Simulation summary

AlGaBe2As2Te2 (space group Pm) by HSE06 -> computed min. direct gap 2.01 eV, computed SOC-corrected band gap 1.77 eV
HfSc2CdSr2Ba2O8Te2 (space group I-4m2) by r2SCAN -> net magnetization 0.00 μB per atom
Na3AgMg4(PO4)4·4H2O (space group P1) by derived from HSE06, and from the study of self-trapping (r2SCAN, with the carrier's self-interaction removed), with any spin-orbit correction -> computed energy gap, corrected for any spin-orbit coupling, minus the depth of the self-trapped hole (STH) state measured from the VBM 2.20 eV
silver gallium telluride Ag2GaTe3 (space group Imm2), (100) surface, slab: large by BEEF-vdW, on RPBE's structures -> BEEF-vdW adsorption energy of COOH -0.27 eV, BEEF-vdW adsorption energy of HCOO -0.48 eV, BEEF-vdW adsorption energy difference (COOH minus HCOO) 0.21 eV
TaMo2O6 (space group P42/mnm), (110) surface by r2SCAN -> r²SCAN adsorption energy E_ads of molecularly adsorbed H2 -0.42 eV
SnScSbO6 (space group P42nm) by G0W0 with spin-orbit coupling -> computed bandgap energy 4.33 eV
intermetallic NiIr2Sn6 (space group Immm), slab: large by r2SCAN -> adsorption energy E_ads of H at the r2SCAN level -0.24 eV, adsorption energy E_ads of O at the r2SCAN level 0.98 eV
Ag3AlSb2S6 (space group R-3), (10-11) surface by r2SCAN+rVV10 (remark: may be polar) -> surface energy 0.68 J/m2
hafnium antimonide HfSb2 (space group I4/mcm) by r2SCAN+rVV10 -> atomic volume 23.6 A^3/atom; vs measured: HfSb2 (Pnnm): volume 24.00 Å³/atom (diffraction)
TiGeO3 (space group R-3) by r2SCAN+U+rVV10 -> mass density 4.05 g/cc, energy relative to competing phases 119 meV per atom
MnO2 (space group Pbca) by r2SCAN -> modulus of elasticity in shear 124 GPa, tensile modulus 312 GPa
zirconium arsenide Zr4As3 (space group I-43d), (211) surface by r2SCAN -> surface energy 1.50 J/m2